Computed values

At the rVV10 level, InAsSb₂Se₂Te₄ (space group #6) (remark: without LO-TO splitting) shows a highest phonon wavenumber at q = 0 (without LO–TO splitting) of 171 cm-1.
According to HSE, cubic sodium antimonide (-1% uniaxial strain along [001]) has an atomic volume of 25.9 A^3/atom. Experimentally, unstrained Na3Sb (P63/mmc) has a volume of 29.48 Å³/atom (diffraction).
According to PBEsol on HSE06 bands + SOC, HfPtSi (space group #216) (+1% uniaxial strain along [001]) has a spherically averaged electron mobility μ_n (300 K) of 56.52 cm2/V·s, an electron mobility parallel to the applied stress at room temperature of 61.63 cm2/V·s, an average μ_e perpendicular to the stress direction at room temperature of 53.97 cm2/V·s, a directionally averaged hole mobility at room temperature of 137.7 cm2/V·s, a longitudinal hole mobility μ_h (along the stress, T = 300 K) of 127.4 cm2/V·s and a μ_p (⊥ stress, avg., 300 K) of 142.8 cm2/V·s.
According to optB88-vdW, scandium dioxide (space group #2) has a DOS within ~0.2 eV of E_F of 0.321 states/eV per atom.